| Formula | Space group | Case | Functional | Remark | Result | experimental value |
|---|---|---|---|---|---|---|
| indium nitride | No. 216 | - | LDA | - | volume 15 Å³ per atom | InN (P63mc): volume = 15.39 Å³/atom (diffraction) |
| Cu₆AlBi | P-6m2 | - | PBEsol | - | lattice constant a 5.509 Å; lattice constant c 4.185 Å; density 9.317 g/cm³; mean distance to the nearest neighbour 2.556 Å; mean distance from Al to its 12 nearest neighbours 2.690 Å | - |
| ZrSn$_{2}$GeO$_{8}$ | No. 82 | - | PBEsol | - | mean electron effective mass 0.28 electron masses | - |
| Rh$_{2}$Sn | No. 62 | Al replacing Sn (AlSn), site fraction 1/8 | MACE-MPA-0 (machine-learned potential) | - | substitution energy -0.7 eV | - |
| tetrataenite (NiFe) | - | (110) slab, 5.3 Å thick | PET-OMat-S (machine-learned potential) | - | surface energy 2.5 J/m² | - |
| Ag3Pd | Pm-3m | (111) surface, 4.7 Å film | RPBE | - | work function 4.5 eV | - |
| InGaNAs | No. 156 | (11$\bar{2}$0) slab, 5.6 Å thick | revPBE+D3(BJ) | - | electron affinity 4.4 eV | - |
| Mo$_{4}$Cr$_{4}$CN$_{7}$ | No. 156 | In replacing Cr (InCr) (site 4 of 4), 25% In substitution | r2SCAN | doubtful | density of states within about 0.4 eV of the Fermi level 0.487 states/eV per atom | - |